First-principles data

Formula & Symmetry & Theory & Volume [Å^3/atom] & observed \\
\hline
TaNb$_{3}$Sn$_{8}$ & P422, no. 89 & PET-OMat-S (machine-learned potential) & 22.9 & - \\
VRh & Cmmm & r2SCAN+SOC & 13.4 & VRh (P4/mmm): volume = 13.58 Å³/atom (diffraction) \\
CrCo$_{2}$Ge & Cmmm, no. 65 & PBEsol & 11.5 & - \\
LaCe$_{3}$Pt$_{16}$In$_{4}$ & P-43m, no. 215 & r2SCAN+rVV10 & 18.4 & - \\
Ti$_{6}$MoWSi$_{8}$ & Cmmm, no. 65 & MACE-MPA-0 (machine-learned potential) & 14.5 & - \\
Ti$_{2}$SnN & R3m, no. 160 & PET-MAD-S 1.6 (machine-learned potential) & 14.4 & - \\
cadmium metastannate & R-3c, no. 167 & PBEsol & 12.3 & - \\
TaPd$_{3}$ & P6$_{3}$/mmc, no. 194 & vdW-DF3-opt2 & 15.3 & TaPd3 (I4/mmm): volume = 15.01 Å³/atom (diffraction) \\
Hf$_{2}$TiZrO$_{8}$ & I-4, no. 82 & PBEsol & 10.7 & - \\
FeRh$_{5}$Ga$_{4}$ & P4/mmm, no. 123 & PBEsol & 13.3 & - \\
Ti$_{8}$ZnSb$_{2}$ & C2/m, no. 12 & PET-MAD-S 1.6 (machine-learned potential) & 17.7 & - \\
Rb$_{2}$GeClIBr$_{2}$ & Immm, no. 71 & r2SCAN & 37.8 & - \\